Simulation summary

When La₆PSb₅ in C2/m is calculated with PBEsol, the volume is 32.3 Å³/atom.

We ran PBEsol on MgPd2Ag6 in C2/m and found that its volume is 16.1 Å³/atom.

We ran r2SCAN on Pt₃Zn₂ in R-3m and found that its volume is 14.6 Å³/atom.

We ran PBEsol on BaCu₂HfSe₄ in I222 and found that its volume is 25.5 Å³/atom.

When Sr₂LiAg₃Al₂Se₈ in P2 is calculated with SevenNet-0 (machine-learned potential) (remark: doubtful: it relaxed to a cell whose proportions differ from the given one's by over 8%), the volume is 26.0 Å³/atom.

When BaSr₂Mg in P4mm is calculated with PBEsol, the volume is 45.7 Å³/atom.

We ran OFR2 on PuSb in Fm-3m and found that its volume is 29.6 Å³/atom. Measurements on PuSb (Fm-3m) find a volume of 30.15 Å³/atom (diffraction).

When ScZr₃Cu₄ in P4/mmm is calculated with SevenNet-0 (machine-learned potential), the volume is 17.5 Å³/atom.

We ran HSE06 on Ag₂CuNTe₄ in P-42₁m and found that its volume is 25.6 Å³/atom.

We ran PBEsol on TiNbCAs in P-6m2 and found that its volume is 13.4 Å³/atom.

When Ta₅Nb₃Co₈ in Cm is calculated with r2SCAN, the volume is 14.1 Å³/atom.

We ran MS2 on SnSi₅N₈ in Pm and found that its volume is 11.2 Å³/atom.